Computed values

half-Heusler ScPdSb [F-43m], +1% biaxial strain in the (001) plane by HSE12 → computed band gap 0.49 eV [experimental value: unstrained ScPdSb (F-43m): band gap 0.23 eV]
NiInGe [#216] by LAK → formation energy -0.05 eV/atom
ordered Ga$_{0.4}$Al$_{0.6}$Sb [#119] by GGA-PBEsol → volume 28.9 Å³/atom
Fe$_2$CoGe [#123] by GGA-PBEsol → density of states within about 0.2 eV of the Fermi level 0.874 states/eV per atom, mean Fermi velocity 1.820 10⁵ m/s, spin polarisation near the Fermi level -61.04 %, largest spin moment on one atom 2.219 μB, elastic constant C11 237.0 GPa, elastic constant C12 239.6 GPa
AgCu [#221] by rSCAN → formation energy 0.12 eV/atom
WCo3Si4 [R3] by LDA → volume 11.6 Å³/atom
DyAlO3 [R-3c] by r²SCAN → volume 10.1 Å³/atom
Sr$_2$TiPbO$_6$ [#225] by rSCAN → formation energy -2.67 eV/atom
Ga$_2$Al$_2$N$_3$As [#156] by rMS-RPBEl → density of states within about 0.2 eV of the Fermi level 0.123 states/eV per atom
Na$_2$HgSnSe$_2$S$_2$ [#5] by LDA (remark: doubtful: it includes the strain energy of another functional's geometry) → formation energy -0.67 eV/atom
L21 Rh$_2$CuSn by mBEEF → computed band gap 0.00 eV
Ca$_2$ZnO$_3$ [#164] by MACE-MPA-0 (machine-learned potential) → bulk modulus 124 GPa